Calculated properties

monoclinic ScMnF₅ (C2/c) | r2SCAN | largest spin moment on one atom: 4.341 μB
monoclinic NiGeF₄ (C2/c), at 3 GPa | optB86b-vdW | largest spin moment on one atom: 1.658 μB
orthorhombic Cr₂AgN (Pmmn) | PBEsol (remark: not the ground state; doubtful) | largest spin moment on one atom: 2.076 μB
FePd3 (Pmmn), spins 90° spiral | LDA | largest spin moment on one atom: 3.205 μB | energy relative to the parallel start: 89.74 meV per Fe atom [measured: FePd3 (ordered AuCu3 type, Pm-3m): ordered moment 2.73 μB (for Fe)]
NpSO5, sheet, +3.6% biaxial strain in its plane | HISS | largest spin moment on one atom: 0.793 μB
triclinic MnC₁₈N₅H₁₆O₄ (P-1), +4.5% uniaxial strain along [001], other dimensions held | rVV10 | largest spin moment on one atom: 3.201 μB | energy relative to the unstrained cell: 1.792 meV/atom | uniaxial stress, positive in tension: 0.992 GPa
CaMnSb2 (P4/nmm) | HSEsol | largest spin moment on one atom: 4.287 μB
monoclinic Mn₃FeGe₂F₁₂ (C2), on the lattice of Mn3FeSn2F12 | HSE06 | largest spin moment on one atom: 4.371 μB